Simulation summary

tetragonal Y2CoAg [P4/mmm]
functional: PET-OMat-S (machine-learned potential)
G_VRH: 31.73 GPa
Hill-averaged Young's modulus: 82.88 GPa
elastic tensor component C11: 122.8 GPa
elastic tensor component C12: 44.35 GPa
elastic tensor component C13: 52.38 GPa
elastic tensor component C33: 98.17 GPa

zinc-blende ScN [F-43m]
functional: optB86b-vdW
bulk modulus B: 146 GPa
expt.: ScN (Fm-3m): bulk modulus 221 GPa (powder, synchrotron XRD in a diamond anvil cell to 53.9 GPa)

GeC [P63/mmc]
functional: rev-vdW-DF2
atomic volume: 16 Å³ per atom

monoclinic Al5BN3Sb3 [Cm], at 3 GPa
functional: DFT-PBEsol
atomic volume: 16 Å³ per atom

HgSnCO [R3m]
functional: DFT-PBE
lowest zone-center optical phonon frequency (negative if imaginary): 33.46 cm⁻¹

tetragonal Mg2Co3Ni3C2 [P-4m2]
functional: MACE-MPA-0 (machine-learned potential)
G_VRH: 71.64 GPa
Hill-averaged Young's modulus: 186.9 GPa
elastic tensor component C11: 290.6 GPa
elastic tensor component C12: 93.71 GPa
elastic tensor component C13: 94.60 GPa
elastic tensor component C33: 288.1 GPa

rhombohedral Ge2BiSbTe5 [R3m]
functional: DFT (LDA)
remark: without LO-TO splitting
highest optical phonon frequency at Γ: 186 cm⁻¹

orthorhombic HfGeSi2O8 [Imm2], -2% (001) biaxial strain
functional: PET-MAD-S 1.6+D3(BJ) (machine-learned potential)
atomic volume: 9 Å³ per atom